At the r2SCAN level, FeNi₂Cu intermetallic [No. 123] (in the FePd₂Cu lattice) shows a net magnetic moment of 1.12 μB per atom. At the revTPSS level, Cu₃Ni intermetallic [No. 139] (in the Cu₃Al lattice) shows a net magnetic moment of 0.00 μB per atom. According to WC, L12 FePd3 [Pm-3m] has a net magnetic moment of 1.07 μB per atom. In experiments on FePd3 (Pm-3m), the saturation moment per atom is 1.1 μB (magnetic induction). According to TM, thortveitite-type cobalt pyroarsenate (under 5 GPa pressure) has a net magnetic moment of 0.55 μB per atom. At the optPBE-vdW level, CrFe2Si [I4/mmm] shows a net magnetic moment of 0.50 μB per atom. Measurements on CrFe2Si (Fm-3m) find a saturation moment per atom of 0.5125 μB (polycrystal, 5 K, saturation magnetisation). According to PBEsol+SOC, RuRh₂In intermetallic [No. 225] has a net magnetic moment of 0.76 μB per atom. At the HISS level, TiPdIn intermetallic [No. 63] shows a net magnetic moment of 0.32 μB per atom. At the r2SCAN+rVV10 level, Ag₃Co intermetallic [No. 139] (remark: not the ground state) shows a net magnetic moment of 0.49 μB per atom. At the rev-vdW-DF2+U level, copper metasilicate [No. 51] (+3% strain applied along the [010] axis) (remark: not the ground state) shows a net magnetic moment of 0.20 μB per atom. According to r2SCAN+rVV10, Co4Ti3Al [Im-3m] has a net magnetic moment of 0.36 μB per atom. According to HSE06, CoNi₂Mn intermetallic [No. 166] has a net magnetic moment of 1.89 μB per atom. According to PBEsol+SOC, RhNiAg₄ intermetallic [No. 47] (in the RhPdAg₄ lattice) has a net magnetic moment of 0.09 μB per atom. At the LDA level, Ca2MnO3 [Immm] (on the lattice of Ca2CuO3) shows a net magnetic moment of 0.54 μB per atom. According to HSE06, VAu₃ intermetallic [No. 221] has a net magnetic moment of 0.80 μB per atom. At the WC level, Fe₂As₂O₇ [No. 12] (in the Fe₂P₂O₇ lattice) shows a net magnetic moment of 0.73 μB per atom. At the PBEsol+SOC level, FeCoSn₄ intermetallic [No. 97] shows a net magnetic moment of 0.34 μB per atom. At the HSE06 level, Mn₂CoAl intermetallic [No. 216] (remark: doubtful: the run may have ended in a false, metastable or unconverged electronic or spin state) shows a net magnetic moment of 2.13 μB per atom. As measured, Mn2CoAl (F-43m) has a saturation moment per atom of 0.5 μB (inverse Heusler). At the PBEsol level, L12 TiCo₃ shows a net magnetic moment of 0.60 μB per atom. At the rev-vdW-DF2 level, Zr₄FePd intermetallic [No. 123] shows a net magnetic moment of 0.11 μB per atom. At the PBEsol level, CoCu₂In intermetallic [No. 123] (in the PdCu₂In lattice) shows a net magnetic moment of 0.13 μB per atom. At the r2SCAN+rVV10 level, B19 TiAu [No. 51] (+0.5% (001) biaxial strain) shows a net magnetic moment of 0.56 μB per atom. According to r2SCAN, FeGa₂Al₆ intermetallic [No. 189] has a net magnetic moment of 0.04 μB per atom. At the r2SCAN+SOC level, VPt3 [Pm-3m] (+3% uniaxial strain along [001], other dimensions held) shows a net magnetic moment of 0.34 μB per atom. Experiment gives unstrained VPt3 (Pm-3m) a saturation moment per atom of 0.025 μB (4.2 K, high-field magnetization to 150 kOe). At the DD-PBE0 level, the calcium zirconium manganese oxide Ca₂ZrMnO₆ [No. 225] (remark: not the ground state) shows a net magnetic moment of 0.30 μB per atom.